crystal; space group; case; theory; remark; result; experimental value
barium iron tantalate; P4/mmm; -; WC; not the ground state; "density of states within about 0.2 eV of the Fermi energy 0.223 states/eV per atom; spin polarization near EF -59.22 %; maximum site-projected spin moment 3.374 Bohr magnetons"; -
YMnAl; P4/nmm; -; PBEsol; without LO-TO splitting; highest Γ-point phonon frequency 334 1/cm; -
rock-salt titanium nitride; Fm3̄m; -1.5% biaxial strain in the (110) plane; PET-OMat-S (machine-learned potential); -; "E_strain 7.037 meV atom⁻¹; mean biaxial stress (tension positive) -7.999 GPa"; -
Au₃Ag; Pm3̄m; on the lattice of Au3Zn; PET-OMat-S (machine-learned potential); -; "longitudinal acoustic velocity (polycrystalline average) 3.270 km/s; S-wave velocity of the polycrystalline material 1.147 km/s; ΘD (elastic) 150.4 K"; -
Pb₃Hg₂Se₅; C2/m; -; r2SCAN; -; E_form -0.43 eV atom⁻¹; -
TiSiC₂; R3m; -; PBE; without LO-TO splitting; highest Γ-point phonon frequency 736 1/cm; -
Ti₃SSe₅; P3m1; -; rev-vdW-DF2; doubtful: it includes the strain energy of another functional's geometry; E_form -1.22 eV atom⁻¹; -
scandium tantalate; I4̄m2; -; PBE; doubtful; electron effective mass 0.51 m_e; -
ScSn₃Si₄; Pm3̄m; on the lattice of ScSn3As4; MACE-MPA-0 (machine-learned potential); -; incompressibility 49 GPa; -
Ta₂Ru₃Al₃; Pmmm; -; PET-OMat-S (machine-learned potential); -; incompressibility 190 GPa; -
ZnRh2O4; Fd-3m; -; PBE; -; volume 11.4 Å³/atom; volume 11.12 Å³/atom (diffraction)
ZrPI; -; ultrathin sheet, +2% biaxial strain in its plane; HSE06@PBE; -; calculated Eg 2.68 eV; -
La5YO9; Cm; -; r2SCAN; -; "a 13.85 Å; b-axis lattice constant 3.910 Å; lattice parameter c 9.087 Å; ρ 6.429 g/cm³; avg. NN distance rNN 2.367 Å; conventional unit-cell parameter β 103.3 deg"; -
Ir₂NiAgAl₄; Cmmm; -; SevenNet-0 (machine-learned potential); -; "Hill-averaged shear modulus GH 31.32 GPa; isotropic Young's modulus in the Voigt–Reuss–Hill (VRH) scheme 88.08 GPa"; -
ordered GaSe₀.₂₅S₀.₇₅; -; ultrathin sheet, -1.6% uniaxial strain in its plane, at right angles to a shortest lattice vector; LDA; doubtful; ionization potential 6.43 eV; -
Li2VGaO4; P2/m; -; PBEsol; doubtful: it includes the strain energy of another functional's geometry; E_form -2.23 eV atom⁻¹; -
cubic double perovskite strontium chromium rhenium oxide; -; -; PBEsol; doubtful; volume 11.7 Å³/atom; -
6H-silicon carbide; -; +2.4% biaxial strain in the (11-20) plane, other dimensions held; HSE06@PBE; -; calculated Eg^dir 4.061 eV; unstrained SiC (cubic, F-43m): smallest direct gap 6.0 eV (300 K)
ordered In₀.₅Ga₀.₅N; P3m1; -; PBE; -; volume 13.9 Å³/atom; -
CuAu; P4/mmm; on the lattice of CuIn; PBEsol+D3(BJ); -; density of states within about 0.2 eV of the Fermi energy 0.328 states/eV per atom; -
In₂AlGaNAs₃; R3m; -; PBE; -; density of states within about 0.2 eV of the Fermi energy 0.121 states/eV per atom; -
ordered Ge₀.₅Si₂.₅N₄; Pm; +2.4% biaxial strain in the (010) plane; PBEsol; -; "longest N bond length in the first coordination shell 1.874 Å; strain perpendicular to the (010) plane -0.941 %"; -
Be₅ZnO₆; Cm; -; PBE; -; "a 14.79 Å; b-axis lattice constant 2.780 Å; lattice parameter c 4.564 Å; ρ 3.652 g/cm³; avg. NN distance rNN 1.672 Å; conventional unit-cell parameter β 90.12 deg"; -
Ti3Ir3GeSi2; P-6; -; PW91; -; E_form -0.88 eV atom⁻¹; -